Within r²SCAN+rVV10, cubic MgBa2H6 [Fm-3m] is found to have a K0 of 36 GPa.
Within r²SCAN, MgFe2O4 [P4122] is found to have a K0 of 183 GPa. In the lab, MgFe2O4 (alloy, Fd-3m) shows a bulk modulus of 176.3 GPa (ultrasonics at 300 MPa).
Within r²SCAN, rhombohedral TaTiN3 [R3c] is found to have a computed Eg (direct) of 1.52 eV.
trigonal Pb2Zr3B4 [P-3m1] was studied in r²SCAN+rVV10, where its magnetic moment equals 0.00 μ_B/atom.
Within r²SCAN, ErAgSe2 [P212121] is found to have a shear elastic modulus of 25 GPa and a tensile modulus of 66 GPa.
Within r²SCAN, KNaGa2O(BO3)2 [P-31c] is found to have a K0 of 70 GPa.
rhombohedral Ca3TeO6 [R3] was studied in r²SCAN, where its shear elastic modulus equals 60 GPa and its tensile modulus equals 152 GPa.
Within HSE, Mg2Ta2Mo3N8 [Cmcm] is found to have a computed electronic band gap of 0.85 eV.
orthorhombic RuB2 was studied in r²SCAN, where its computed electronic band gap equals 0.00 eV. Measurements on it find a band gap of 0 eV (orthorhombic layered, puckered boron honeycomb, metallic, no gap).
Within r²SCAN+rVV10, the (001) orthorhombic BaSb2Te4 surface [Pnma] is found to have a surface energy σ of 0.37 J m⁻².
Within r²SCAN, the (001) monoclinic Ti2FeN3 surface [P2_1/m] is found to have a work function Φ of 3.67 eV.
orthorhombic W2B [Fddd] was studied in r²SCAN, where its shear elastic modulus equals 177 GPa and its tensile modulus equals 453 GPa.
ZrC53 [F-43m] was studied in HSE, where its E_form equals 0.33 eV atom⁻¹.
Within r²SCAN+U, the neutral point defect V_O in triclinic FeKGe2SiO8 [P-1] is found to have a change in total supercell magnetisation on introducing a vacancy of 0.00 μ_B.
Within r²SCAN, cubic Au3Li [Pm-3m] is found to have a shear elastic modulus of 24 GPa and a tensile modulus of 66 GPa.
orthorhombic YB3O6 [Pbcn] was studied in r²SCAN, where its average surface energy γ_avg of the Wulff particle equals 0.81 J m⁻², its percentage of total facet area from the dominant form in the equilibrium morphology equals 31 %, its equilibrium morphology flatness equals 1.12, its elongation of the Wulff shape equals 1.34, its equilibrium crystal shape (ECS) sphericity Ψ equals 0.89 and its formation energy ΔEf for a 5 nm crystallite equals -2.902 eV atom⁻¹.
Within r²SCAN+rVV10, hexagonal AlGa2Se2S2 [P6_3/mmc] is found to have an E_form of -0.87 eV atom⁻¹.
SrTa26C27 [P-3m1] was studied in r²SCAN, where its volumetric mass density equals 13.93 g/cm^3, its cohesive energy equals 8.28 eV atom⁻¹ and its DOS at the Fermi level equals 0.294 per eV per atom.
Within r²SCAN, the (010) surface of MgPtCl4 [Cmmm] (remark: perhaps lowered by a distortion) is found to have a surface energy σ of 0.04 J m⁻².
Within r²SCAN, the (103) tetragonal Ga2ZnGeP4 surface [I-42m] is found to have a surface energy σ of 0.98 J m⁻².
Within r²SCAN, a neutral N vacancy in CuZn7Ge8N16 [P1] is found to have a change in total supercell magnetisation on introducing a vacancy of -1 μ_B.
Within r²SCAN+rVV10, ZnB2O4 [R-3] is found to have a magnetic moment of 0.00 μ_B/atom.
TiNi4Cd [F-43m] was studied in r²SCAN, where its E_form equals -0.23 eV atom⁻¹.
orthorhombic MoNbTe3I [Pmmn] was studied in r²SCAN+rVV10, where its shear elastic modulus equals 28 GPa and its tensile modulus equals 67 GPa.
Within r²SCAN, beta-AlNaO2 is found to have a volumetric mass density of 2.77 g/cm^3, an energy above the lowest-energy combination of other phases of -107 meV per atom and a cohesive energy of 5.40 eV atom⁻¹. Experimentally, AlNaO2 (Pna21) has a density of 2.754 g/cm³ (orthorhombic).
Within r²SCAN, monoclinic InPt [C2/m] is found to have a computed electronic band gap of 0.00 eV.
Within HSE, orthorhombic SrBa2O3 [Immm] is found to have a computed Eg (direct) of 3.54 eV and a computed Eg^SOC of 3.52 eV.
Within GGA-PBEsol, the (101) surface of LaNiRu [Imma] (no spin) is found to have a surface energy σ of 1.48 J m⁻².
hexagonal PbHg2Ti6C3 [P6_3/mmc] was studied in r²SCAN, where its mean atomic volume equals 15.0 Å^3/atom.
Within HSE, cubic SnCsCl3 is found to have a computed electronic band gap of 1.14 eV. When it is measured, the optical gap is 2.83 eV (at room temperature, by diffuse reflectance, on a powder).
the (10-14) rhombohedral HgPbS2 surface [R-3m] was studied in r²SCAN+rVV10, where its ionisation energy equals 4.70 eV.
cubic Bi4Si3Se12 [I-43d] was studied in HSE, where its computed electronic band gap equals 1.80 eV.